{"compound": "orthorhombic MgAu2O4(110) surface", "space_group": "C2221, No. 20", "method": "r2SCAN meta-GGA", "ionisation energy [eV]": 6.2}
{"compound": "ScGeTe", "space_group": "P4/nmm", "system": "(001) surface", "method": "r2SCAN+rVV10", "surface energy per unit area [J/m²]": 0.4}
{"compound": "tetragonal Ta5As4(210) surface", "space_group": "I4/m, No. 87", "method": "r2SCAN+rVV10", "surface energy per unit area [J/m²]": 1.6}
{"compound": "trigonal Sb7Te13", "space_group": "P-3m1, No. 164", "method": "rev-vdW-DF2", "net magnetic moment μ [Bohr magnetons per atom]": 0.0}
{"compound": "rhombohedral Cu2F", "space_group": "R-3m, No. 166", "method": "optB86b-vdW", "net magnetic moment μ [Bohr magnetons per atom]": 0.0}
{"compound": "trigonal Ta2Tc5Ge2", "space_group": "P3m1, No. 156", "method": "r2SCAN meta-GGA", "r2SCAN logarithmically averaged phonon energy ħω_log [meV]": 21.1, "twice the first moment of the Eliashberg function α²F(ω) in r2SCAN [meV²]": 137}
{"compound": "Mg3VO4", "space_group": "Cmmm", "system": "temperature: 300, grain: 20", "method": "Boltzmann equation in r2SCAN+U", "mean fractional linewidth ⟨Γ/ω⟩ at T = 300 K from the r2SCAN+U phonon Boltzmann equation [%]": 0.68, "relative contribution of phonon coherences to the lattice thermal conductivity at 300 K (BTE, r2SCAN+U) [%]": 1.40}
{"compound": "hexagonal LiIr2Sn3", "space_group": "P63/mmc, No. 194", "method": "r2SCAN meta-GGA", "incompressibility [GPa]": 137}
{"compound": "HgIn2S4", "space_group": "Fd-3m", "method": "r2SCAN+rVV10 with the gap of HSE06, with independent particles", "Im(ñ) of the film at 193 nm": 1.67, "Re(ñ) of the film at 193 nm": 2.93}
{"compound": "tetragonal Cu2VTe2(110) surface", "space_group": "I-42d, No. 122", "method": "r2SCAN+rVV10", "surface energy per unit area [J/m²]": 0.7}
{"compound": "orthorhombic GaAlTe3", "space_group": "Cmc21, No. 36", "method": "r2SCAN meta-GGA", "E_f [eV per atom]": -0.4}
{"compound": "orthorhombic Ho3OsO7", "space_group": "C2221, No. 20", "method": "Boltzmann equation in the hybrid HSE06", "remark": "without scattering by spins", "κ_lat anisotropy (most conductive over least conductive direction) at T = 300 K in HSE06": 1.6, "HSE06 lattice thermal conductivity along the least conductive direction at 300 K [W/mK]": 1.99, "mean phonon thermal conductivity at 300 K from Boltzmann transport with the HSE06 hybrid functional [W/mK]": 2.38}
{"compound": "trigonal GaGeSe", "space_group": "P3m1, No. 156", "method": "r2SCAN+D4", "incompressibility [GPa]": 36}
{"compound": "LuAG (Lu3Al5O12)", "method": "HSE06 hybrid DFT", "calculated bandgap [eV]": 6.6, "expt.": "band gap 7.0 eV (garnet)"}
{"compound": "monoclinic GeNb9O9Cl20F", "space_group": "Cm, No. 8", "method": "r2SCAN+D4", "net magnetic moment μ [Bohr magnetons per atom]": 0.0}
{"compound": "K2V4O10(SeO3)", "space_group": "P1", "method": "r2SCAN meta-GGA", "cell volume per atom [Å3/atom]": 17}
{"compound": "rutile HfO2", "method": "PBE0", "cell volume per atom [Å3/atom]": 13, "expt.": "HfO2 (P21/c): volume 11.53 Å³/atom (diffraction)"}
{"compound": "B7O3N5", "space_group": "R3m", "method": "DD-RSH-CAM", "calculated Eg^dir − Eg (DD-RSH-CAM) [eV]": 0.00}
{"compound": "orthorhombic TlMnBr3", "space_group": "Pnma, No. 62", "system": "wavelength: 193", "method": "HSE06 with independent particles, at long wavelengths", "long-wavelength refractive index (HSE06-IPA)": 2.09, "long-wavelength birefringence in the independent-particle approximation with HSE06 bands": 0.013}
{"compound": "trigonal Sc6AlB8O3", "space_group": "P-3m1, No. 164", "method": "r2SCAN meta-GGA", "cell volume per atom [Å3/atom]": 10}
{"compound": "monoclinic NiAu2GeO4", "space_group": "P2/m, No. 10", "method": "r2SCAN+U", "modulus of rigidity [GPa]": 60, "elastic modulus [GPa]": 162}
{"compound": "rhombohedral PtP2", "space_group": "R-3m, No. 166", "method": "HSE06+D3", "crystal density [g/cc]": 8.59, "formation energy with respect to competing phases [meV atom⁻¹]": 338, "expt.": "PtP2 (Pa-3): density 9.01 g/cm³"}
{"compound": "trigonal (SF3)(BF4)", "space_group": "P31, No. 144", "system": "(01-13)-oriented surface", "method": "r2SCAN+rVV10", "remark": "perhaps lowered by a distortion", "surface energy per unit area [J/m²]": 0.2}
{"compound": "Sc4MgTiOs4", "space_group": "P4/m", "system": "gap: HSE06, wavelength: 365, period: 100, width: 30, height: 150", "method": "Meep, on PBEsol", "wire-grid polarizer extinction ratio at 365 nm [dB]": 38.6, "transmission of the wire grid at 365 nm [%]": 65}